formula; symmetry; case; functional; V/N [Å^3/atom]; expt.
Sr₂MgWO₆; P4/mbm, no. 127; -; PET-MAD-S 1.6+D3(BJ) (machine-learned potential); 12.5; -
alpha-MnTe; P6₃/mmc, no. 194; -; MACE-MPA-0 (machine-learned potential); 23.9; volume 24.89 Å³/atom (diffraction)
TiVWGe₆; P2, no. 3; ε_[010] = +2.4%, uniaxial; RPBE; 16.0; -
Hf₃Nb₂; P3m1, no. 156; -; MACE-MPA-0 (machine-learned potential); 20.7; -